Compound  Symmetry  System  Functional  Remark  Result  measured
rutile HfO2  P42/mnm  (100) surface, 7.2 Å film  LDA  doubtful: it includes the strain energy of another functional's geometry  surface energy per unit area 1.67 J/m²  -
(010)-oriented beta-silver telluride surface  -  9.1 Å film  PBE  -  mean nearest-neighbour distance 2.785 angstrom; z_max − z_min of the slab's atomic positions 8.533 angstrom; min. internuclear distance 2.739 angstrom  -
Pt2GeSi  Pmn21  -  PBE  -  density of states within about 0.2 eV of the Fermi energy 0.248 states/eV per atom  -
PbI2  -  sheet  PBEsol  -  lattice parameter a 4.539 angstrom; mean nearest-neighbour distance 3.214 angstrom; distance between the outermost atomic planes 3.722 angstrom; average distance between I and its 3 nearest neighbours 3.214 angstrom  -
TiPN₃  Amm2, #38  vanadium-for-Ti substitution, 1 in 6  r2SCAN  -  lattice parameter a 2.806 angstrom; lattice parameter b 5.308 angstrom; c-axis length 8.494 angstrom; average bond length at the dopant site (5 nearest neighbors) 1.941 angstrom; change in cell volume per atom -0.556 %  -
(0001)-oriented alpha-quartz silica surface  P3₁21, #152  5.5 Å film  HSE06@PBE  -  computed lowest direct bandgap 5.391 eV  bulk SiO2 (P42/mnm): optical gap 8.75 eV (single crystal, 290 K, optical absorption threshold)
W2S3Se  Pm  sheet, 2 layers  PBE+D3(BJ)  -  mean nearest-neighbour distance 2.428 angstrom; distance between the outermost atomic planes 9.490 angstrom; average interlayer distance d 6.078 angstrom  -
(001)-oriented Al₄GeO₈ surface  C2/m, #12  15.1 Å film  r2SCAN  -  ionization potential 6.87 eV  -